Calculated properties

Crystal & Space group & Case & Theory & Remark & Result & experiment \\
\hline
Pt4S4TeSe3 & - & ultrathin sheet & DFT (PBE) & doubtful & ionisation energy 6.23 eV & - \\
Ti2SnGeO8 & No. 71 & - & DFT (PBE) & - & me* 0.55 m_e & - \\
LaYB4C4 & No. 83 & - & DFT (PBEsol) & - & B0 178 GPa & - \\
SrCaCd2 & No. 225 & - & revPBE & - & mean atomic volume 32.5 A^3/atom & - \\
body-centered cubic molybdenum & - & (001)-oriented surface, 6.3-Å-thick slab & DFT (PBE) & - & D(E) averaged from about 0.2 eV below to about 0.2 eV above EF 1.260 states/eV per atom & - \\
CsCl-type ScCu & - & - & DFT (PBE) & - & D(E) averaged from about 0.4 eV below to about 0.4 eV above EF 0.828 states/eV per atom & - \\
In3Al2As5 & No. 8 & neutral As monovacancy (V_{As}) (site 1 of 5), cell size N_atoms = 30 & DFT (PBE) & - & average outward displacement of the defect's nearest neighbors -0.271 angstrom; largest displacement magnitude among host-lattice atoms 0.518 angstrom & - \\
2H beta-gallium selenide & - & ultrathin sheet, layer count 2 & PBE+D3(BJ) & - & ionisation energy 5.46 eV & GaSe (P-6m2): ionisation energy 5.4 eV (ultraviolet photoemission in ultrahigh vacuum) \\
Ga3As2PO12 & No. 5 & - & DFT (PBEsol) & - & mean atomic volume 13.6 A^3/atom & - \\
alpha-quartz silica & - & - & SevenNet-0 (machine-learned potential) & - & mean atomic volume 13.4 A^3/atom & volume 12.56 Å³/atom (diffraction) \\
Pb2SeTe & No. 166 & - & DFT (PBEsol) & - & mean atomic volume 30.6 A^3/atom & - \\
Ag4TiS4 & No. 121 & - & PET-MAD-S 1.6 (machine-learned potential) & - & E_f -0.58 eV/atom & - \\